Simulation summary

| Formula | Space group | Case | Theory | Remark | Result | measured |
|---|---|---|---|---|---|---|
| CaNi2O5 | Cmcm | Cu substituting for Ni, 25% Cu | HSE | not the ground state | maximum site-projected spin moment 1.439 μ_B | - |
| rhombohedral Hf3Ti4C7 | R-3m | Ta_Hf (site 2 of 2), 16.7% Ta doping | r²SCAN | - | DOS within ~0.4 eV of E_F 0.165 states/eV per atom | - |
| monoclinic InSbSe | Cm | atomically thin sheet, 2L | rev-vdW-DF2 | - | calculated band gap E_g 0.87 eV | - |
| trigonal Mg3Y3PdGa2 | P31m | neutral V_Y, 27-atom supercell | r²SCAN | - | mean outward NN displacement Δr around the defect -0.025 Å; max. displacement of host atoms 0.242 Å | - |
| tetragonal BaCrO4 (barium chromate) | I41/amd | (100)-oriented surface, slab thickness = 11.7 Å | vdW-DF3-opt2 | doubtful: it includes the strain energy of another functional's geometry | surface formation energy 0.33 J/m^2 | - |
| Mg6Cd9BiSe14 | Cm | - | GGA-PBEsol | doubtful | maximum site-projected spin moment 0.056 μ_B | - |
| trigonal Cd3S2Te | P3m1 | (11-20)-oriented surface, slab thickness = 10.7 Å | HSE | - | ionization potential 5.89 eV | - |
| tetragonal Ca3Mg4La | P4/mmm | neutral Ca_i, 32-atom supercell | DFT-LDA | - | DOS within ~0.4 eV of E_F 0.903 states/eV per atom | - |
| InGaAlAsSb2 | P1 | - | r²SCAN | - | median optical transition energy 3.610 eV; energy relative to the composition-weighted average of Ga2AlAsSb2 and In2AlAsSb2 in their Cm forms -5.299 meV per atom | - |
| bixbyite indium oxide | - | Au_In (site 1 of 2), sublattice concentration 1/16 | SCAN+rVV10 | doubtful: it includes the strain energy of another functional's geometry | substitution energy E_sub 5.36 eV | - |
| cubic titanium carbide | - | - | r²SCAN | - | DOS within ~0.4 eV of E_F 0.135 states/eV per atom | - |
| InAl3PAs3 | P3m1 | (11-20) surface, 10.1 Å film | DFT-LDA | - | ionization potential 5.35 eV | - |
| tetragonal CaAgNi4 | I-4m2 | - | PBEsol+DMFT | - | largest long-lived d-shell local moment in the paramagnetic state 0.239 μ_B; largest instantaneous d-shell magnetic moment 0.989 μ_B; quasi-particle mass in units of the bare band mass 2.077 | - |
| monoclinic Zn3PBrI2 | Pm | Se_P, sublattice concentration 1/4 | PET-OMat-S (machine-learned potential) | - | substitution energy E_sub 0.07 eV | - |
| WTiSi2C4 | P3m1 | Sn substituting for Si (site 2 of 2), 12.5% Sn | r²SCAN | - | DOS within ~0.4 eV of E_F 0.253 states/eV per atom | - |
| monoclinic ZrSn2S5Se | Cm | atomically thin sheet, 2L | PET-OMat-S+D3(BJ) (machine-learned potential) | - | cleaving energy 0.34 J/m^2 | - |
| SrRh6Ge3Si | P-6m2 | neutral C interstitial, 33-atom cell, from the pure elements | HSE | doubtful: it includes the strain energy of another functional's geometry | E_f 2.07 eV | - |
| orthorhombic GdSi (gadolinium monosilicide) | Pnma | (010)-oriented surface, slab thickness = 7.7 Å | PBEsol+U | - | electron work function 3.32 eV | - |
| tetragonal LaZnSi | I-4m2 | - | r2SCAN+SOC | - | DOS within ~0.4 eV of E_F 0.510 states/eV per atom | - |
| angelellite (Fe4As2O11) | P-1 | - | r²SCAN | not the ground state | lattice parameter a 5.060 Å; unit-cell parameter b 6.519 Å; lattice parameter c 6.613 Å; mass density 4.758 g/cm³; mean nearest-neighbour distance 1.778 Å; mean As–neighbor distance (4 nearest neighbors) 1.703 Å | a = 6.461, b = 6.594, c = 5.036 Å (X-ray diffraction, on the paper's own axes), density = 4.87 g/cm³ (angelellite) |
| tetragonal Ba2PdAg3Bi4 | P-4m2 | - | r²SCAN | - | DOS within ~0.4 eV of E_F 0.415 states/eV per atom | - |
| orthorhombic Fe2Pd7 | Fmmm | - | HSEsol | - | calculated band gap E_g 0.00 eV | - |
| tetragonal LaCu2Zn4 | I4/mmm | (101)-oriented surface, slab thickness = 8.0 Å | HSE | - | electron work function 4.37 eV | - |
| orthorhombic Sc6ZnAl5 | Cmmm | (010)-oriented surface, slab thickness = 14.2 Å | MACE-MPA-0 (machine-learned potential) | - | surface formation energy 1.30 J/m^2 | - |
| tetragonal Fe2NiAl3 | P4/mmm | In_Al (next to 6 Al and 8 Fe), sublattice concentration 1/12 | PBEsol+DMFT | - | largest long-lived d-shell local moment in the paramagnetic state 0.491 μ_B; largest instantaneous d-shell magnetic moment 1.698 μ_B | - |
| monoclinic GeSnO4 | P21/c | - | WC | - | calculated band gap E_g 1.06 eV | - |
| tetragonal CaZn3Ga | I4mm | Hg_Ga, sublattice concentration 1/5 | DFT-LDA | - | DOS within ~0.4 eV of E_F 0.416 states/eV per atom | - |
| cubic MgMnAu2 | Fm-3m | (110)-oriented surface, slab thickness = 4.5 Å | r²SCAN | - | calculated band gap E_g 0.00 eV | - |
| orthorhombic Ba2CuZn3Sn4 | C222 | Al_Sn (site 1 of 3), sublattice concentration 1/12 | BEEF-vdW | doubtful | DOS within ~0.4 eV of E_F 0.333 states/eV per atom | - |
| In2Se | - | (001) film, about 9 Å thick, with Tl for the outermost In | HSE | - | calculated band gap E_g 0.00 eV | - |
| orthorhombic BeCd2SeTe2 | Imm2 | - | PET-OMat-S (machine-learned potential) | - | Voigt–Reuss–Hill shear modulus 18.75 GPa; isotropic Young's modulus in the Voigt–Reuss–Hill (VRH) scheme 49.29 GPa; Poisson's ratio (Voigt–Reuss–Hill average) 0.315; polycrystalline longitudinal elastic wave velocity v_l 3.587 km s⁻¹; speed of sound (shear waves, polycrystal) 1.865 km s⁻¹; elastic-constant Debye temperature T_D 201.9 K | - |
| cubic Mg2ZrO4 | Fd-3m | neutral Mg_Zr, 28-atom supercell | LAK | - | total magnetization of the cell 2 μ_B; maximum site-projected spin moment 0.371 μ_B | - |